DFT results

Compound  Space group  Theory  Volume [Å³/atom]  experiment
Ba₇Ca₈SnO₁₆  No. 6  r²SCAN0  18  -
LiBa3SbO6  R-3c  r²SCAN  16  -
LaLuS3  Pnma  r²SCAN+rVV10  24  -
La₁₅AuO₂₄  No. 2  r²SCAN  18  -
NaZr3O2N2  R-3m  PBEsol  12  -
PtTe₂  No. 14  r²SCAN  30  PtTe2 (P-3m1): volume 24.43 Å³/atom (diffraction)
Ti3C  Immm  r²SCAN  15  -
TlSc₃S₅  No. 11  r²SCAN+rVV10  23  -